Computed values

At the HSE03 level, trigonal Al6P5As (P3m1) (under an applied pressure of 1.5 GPa) shows a theoretical band gap Eg of 1.8 eV.

At the GGA-PBEsol level, trigonal Al2GaScN4 (P3m1) (uniaxially strained by -1.5% along [0001], zero transverse strain) shows a theoretical band gap Eg of 3.0 eV.

At the r2SCANh level, orthorhombic NbTa2Cs3O9 (Cmmm) shows a theoretical band gap Eg of 2.7 eV.

According to HSE12s, NiRu3 (C2/m) has a theoretical band gap Eg of 0.0 eV.

At the rVV10 level, triclinic SnTiNb2S8 (P-1) (ε_[001] = -1.5%, uniaxial) shows a theoretical band gap Eg of 0.0 eV.

According to HSE, Ti3Fe3Ir3In2Ga (Imm2) has a theoretical band gap Eg of 1.1 eV.

According to HSE, rhombohedral Li2KAs (R-3m) has a theoretical band gap Eg of 1.1 eV.

At the AM05 level, NaLiCdO2 (P3m1) (-3% biaxial strain in the (11-20) plane) shows a theoretical band gap Eg of 1.0 eV.

According to v2-sregTM, tetragonal BiGa4Sb3 (I4mm) has a theoretical band gap Eg of 0.0 eV.

According to GW (G₀W₀@HSE06), alpha-cristobalite SiO2 (P41212) (+0.5% biaxial strain in the (001) plane) has a theoretical band gap Eg of 9.1 eV. In the lab, unstrained SiO2 (phase not stated) shows a band gap of 9.0 eV (indirect).

At the rVV10 level, rhombohedral RhAg2RbF6 (R-3) ((11-20) biaxial strain, ε = +1.6%) shows a theoretical band gap Eg of 1.3 eV.

At the GGA-PBEsol level, trigonal ZrGeC2 (P3m1) shows a theoretical band gap Eg of 1.1 eV.

According to HSE, cubic gold (Au) (Fm-3m) (+3% equibiaxial strain in (111), other strain components zero) has a theoretical band gap Eg of 0.0 eV. In the lab, unstrained Au (Fm-3m) shows a band gap of 0 eV (a metal, no gap).

According to MS2, cubic SnInAg6 (Fm-3m) has a theoretical band gap Eg of 0.0 eV.

At the DD-r2SCANH level, CaHfSe3 (P-1) shows a theoretical band gap Eg of 1.3 eV.

According to HSE, Sr2SnO4 (Cmce) has a theoretical band gap Eg of 4.7 eV. As measured, it has an optical gap of 4.6 eV (roughly, at an unstated temperature, by optical absorption).